Computed values

crystal; symmetry; system; experimental value; functional; remark; result
YScAlN3; P3m1; -; -; SevenNet-l3i5 (machine-learned potential); -; lowest ω_opt(Γ) (< 0 if imaginary) 139.6 1/cm
Sc4C2Ge; R3m; on the lattice of In4C2Ge; -; rev-vdW-DF2; -; calculated E_gap 0.00 eV
thortveitite (Sc2Si2O7); -; -1% biaxial strain in the (001) plane; unstrained Sc2Si2O7 (C2/m): volume = 11.47 Å³/atom (diffraction); GGA-PBEsol; -; volume per atom 11.4 Å^3/atom
V6BiSb; P-6m2; -; -; PET-OMat-S (machine-learned potential); -; c44 8.46 GPa
olivine LiFePO4; -; -3% biaxial strain in the (001) plane, other dimensions held; -; r²SCAN; not the ground state; calculated E_gap 1.06 eV
In4AsSb3; P-43m; -; -; GGA-PBEsol; -; lowest ω_opt(Γ) (< 0 if imaginary) 38.56 1/cm
WReS2Se2; P3m1; -; -; GGA-PBE; -; magnetic moment 0.03 Bohr magnetons per atom
Ti2TaNbN4; R3m; -; -; LAK; doubtful: it includes the strain energy of another functional's geometry; formation enthalpy -1.34 eV/atom
Cd5Zn2SSe6; R3m; +3% biaxial strain in the (10-10) plane; -; MACE-MPA-0 (machine-learned potential); -; "strain energy per atom 10.63 meV per atom; average in-plane normal stress (+ tensile, − compressive) 2.044 GPa"
TaNbRu2; P4/mmm; -2.4% biaxial strain in the (001) plane; -; GGA-PBE; without LO-TO splitting; highest optical phonon frequency at Γ 196 1/cm
LaCu2; P6/mmm; -1.5% biaxial strain in the (11-20) plane, other dimensions held; -; GGA-PBEsol; -; "average nearest-neighbour interatomic distance 2.645 Å; shortest La–neighbor distance in the first coordination shell 3.048 Å; first-shell La bond distance (max.) 3.077 Å"
V6O13; C2/m; -0.5% biaxial strain in the (001) plane; -; GGA-PBE; -; "DOS within ~0.4 eV of E_F 0.318 states/eV per atom; near-E_F spin polarization 64.20 %; maximum site-projected spin moment 0.731 Bohr magnetons; strain energy per atom 0.685 meV per atom; average in-plane normal stress (+ tensile, − compressive) -1.871 GPa"
Li2VNbSe6; P4/m; on the lattice of Li2TaNbSe6; -; GGA-PBEsol; -; "average nearest-neighbour interatomic distance 2.576 Å; mean distance d_avg of the 6 nearest atoms from the V site 2.500 Å"
Ag2CuPb; Pmn21; -; -; PET-OMAD-S (machine-learned potential); without LO-TO splitting; highest optical phonon frequency at Γ 170 1/cm
InBCO; -; isolated sheet; -; HSE03; doubtful; ionization energy 8.14 eV
Al4As3P; P-43m; -; -; MACE-MPA-0 (machine-learned potential); -; formation enthalpy -0.52 eV/atom